{"formula": "mercuric sulfate", "sg": "F-43m", "xc": "PBEsol+U", "remark": "doubtful", "hole conductivity effective mass (directional harmonic mean) [m0]": 5.958}
{"formula": "O8 V1 W1 Zr2", "sg": "Cmmm", "xc": "r²SCAN+rVV10", "formation energy from the elements [eV/atom]": -3.04}
{"formula": "vanadium diselenide", "sg": "P-3m1", "xc": "HSEsol", "theoretical electronic band gap [eV]": 0.00}
{"formula": "beta-antimony tetroxide", "xc": "GGA-PBEsol", "minimum distance from Sb to its nearest neighbors [Å]": 1.989, "distance from antimony to the furthest atom in its first coordination sphere [Å]": 2.210}
{"formula": "orthorhombic TiNiSi", "case": "-0.5% biaxial strain in the (010) plane", "xc": "GGA-PBEsol", "DOS within ~0.4 eV of EF [states/eV per atom]": 0.535, "strain energy [meV/atom]": 0.696, "half-trace of the in-plane stress tensor (compression negative) [GPa]": -1.552}
{"formula": "C4 Ge1 Si9", "sg": "Cm", "case": "+1.5% biaxial strain in the (100) plane, other dimensions held", "xc": "r²SCAN", "mean nearest-neighbor separation [Å]": 1.978, "minimum distance from C to its nearest neighbors [Å]": 1.911, "distance from carbon to the furthest atom in its first coordination sphere [Å]": 2.080}
{"formula": "NaCl-type tin monosulfide", "xc": "vdW-DF2", "theoretical electronic band gap [eV]": 0.23, "observed": "SnS (α, herzenbergite): band gap 1.1 eV (bulk)"}
{"formula": "Ca1 O5 Pb1 S1 Ti2", "sg": "Amm2", "case": "at 2.5 GPa", "xc": "PET-OMat-S (machine-learned potential)", "cell volume per atom [Å³/atom]": 14.7}
{"formula": "Mo1 W3", "sg": "P2/m", "xc": "PET-OMat-S (machine-learned potential)", "cell volume per atom [Å³/atom]": 16.1}
{"formula": "Cu1 Mo2 Pt2", "sg": "I4mm", "xc": "RPBE", "DOS within ~0.2 eV of EF [states/eV per atom]": 0.612}
{"formula": "Ce1 Co1 O3", "sg": "R-3c", "xc": "GGA-PBEsol", "net magnetization [μB per atom]": 0.20}
{"formula": "Cu2 Ga1 O4 Sc1", "sg": "P-3m1", "xc": "GGA-PBE", "Voigt–Reuss–Hill shear modulus [GPa]": 49.83, "Hill-averaged Young's modulus [GPa]": 133.6, "elastic modulus C11 [GPa]": 200.4, "elastic modulus C12 [GPa]": 74.15, "elastic modulus C13 [GPa]": 94.54}
{"formula": "Hf1 O6 Sr2 Zr1", "sg": "Fm-3m", "xc": "HSE", "theoretical electronic band gap [eV]": 5.12}
{"formula": "Al1 W1", "sg": "P3m1", "xc": "GGA-PBEsol", "DOS within ~0.2 eV of EF [states/eV per atom]": 0.690}
{"formula": "Co1 Ru1 Si4", "sg": "P4/mmm", "xc": "PET-OMat-S (machine-learned potential)", "softest optical mode frequency at q = 0 (negative if unstable) [1/cm]": 144.9}
{"formula": "Ir2 O7 V2", "sg": "Fd-3m", "xc": "PBE+U", "formation energy from the elements [eV/atom]": -1.71}
{"formula": "Au4 Br1 O4 P1", "sg": "C2/m", "xc": "GGA-PBE", "DOS within ~0.2 eV of EF [states/eV per atom]": 0.583}
{"formula": "CuPt-ordered GaAlAs₂", "case": "+3% uniaxial strain along [0001]", "xc": "GFN1-xTB (tight binding)", "remark": "without LO-TO splitting", "highest optical phonon frequency at Γ [1/cm]": 316}
{"formula": "Cl1 H1 Na2", "sg": "R-3m", "xc": "HSE06@PBE", "theoretical minimum direct band gap [eV]": 5.111}
{"formula": "CuAl2-type chromium diantimonide", "case": "spins ferromagnetic", "xc": "GGA-PBE", "cell volume per atom [Å³/atom]": 20.5, "observed": "CrSb2 (Pnnm): volume 22.59 Å³/atom (diffraction)"}
{"formula": "indium monosulfide", "case": "two-dimensional crystal, +2.4% uniaxial strain along a shortest lattice vector", "xc": "PBE+D3(BJ)+SOC", "conduction band minimum below the vacuum level [eV]": 4.45}
{"formula": "O8 Ti3 Zr1", "sg": "P-4m2", "case": "at 8 GPa", "xc": "GGA-PBE", "a-axis length [Å]": 3.828, "cell parameter along the c axis [Å]": 9.729, "crystallographic density Dx [g cm⁻³]": 4.225, "mean nearest-neighbor separation [Å]": 1.956, "minimum distance from Ti to its nearest neighbors [Å]": 1.943, "distance from titanium to the furthest atom in its first coordination sphere [Å]": 1.981}
{"formula": "NbTaC2", "sg": "P4/mmm", "xc": "LDA", "DOS within ~0.2 eV of EF [states/eV per atom]": 0.324, "average band velocity magnitude at EF [10⁵ m/s]": 8.715}
{"formula": "pyrite-type tin dioxide", "sg": "Pa-3", "xc": "GGA-PBEsol", "cell volume per atom [Å³/atom]": 11.2, "observed": "SnO2 (P42/mnm): volume 11.92 Å³/atom (diffraction)"}